First-principles data

Formula; Symmetry; Case; experiment; Method; Remark; Result
Ba2AgO3; Cmcm; -; -; DFT-r2SCAN; -; formation energy -2.0 eV/atom
Ta₁₅Zn₈CuN₃₂; C2, No. 5; -; -; DFT-r2SCAN; -; formation energy -0.9 eV/atom
CuSc₄S₂; R-3m, No. 166; -; -; DFT-r2SCAN; the magnetic order is undecided; "max. atomic moment 0.12 μ_B; magnetisation μ0M 0.02 T; magnitude of the spin polarisation P at the Fermi energy 24 %; E(lowest non-FM order) − E(FM) 2 meV per magnetic atom"
AlReGe; I4mm, No. 107; -; -; DFT-HSE06; -; "Nv*K* for holes (HSE06) 2.3; smallest principal hole effective mass (HSE06) 0.20 m₀; HSE06-calculated hole mass mh along the highest-mass direction 7.36 m₀; minimum vertical separation between the two highest valence bands near the VBM (HSE06) 1.01 eV; assured HSE06 complexity factor for holes 2.3; assured hole density-of-states effective mass (HSE06) 0.52 m₀"
CdCa₂P₂; Cmc2₁, No. 36; -; volume = 23.95 Å³/atom (296 K, diffraction); r2SCAN+rVV10; -; volume 23 A^3/atom
ZnKP; P6₃/mmc, No. 194; -; -; DFT-HSE06; -; theoretical min. direct gap 1.67 eV
Sr2TiPt7P3; I-4m2; (001) surface; -; the study of adsorption in HSE06 (starting from r2SCAN's structures); -; HSE06 adsorption energy of CO -1.381 eV
LuPrSe₃; Pnma, No. 62; -; -; a search for surface states (r2SCAN+rVV10); "may differ on a face or cut of like energy; 4f levels left out"; "theoretical intrusion of empty surface bands into the bulk gap 0.01 eV; theoretical extent of occupied surface states into the band gap 0.18 eV; theoretical total extent of surface states into the band gap 0.19 eV"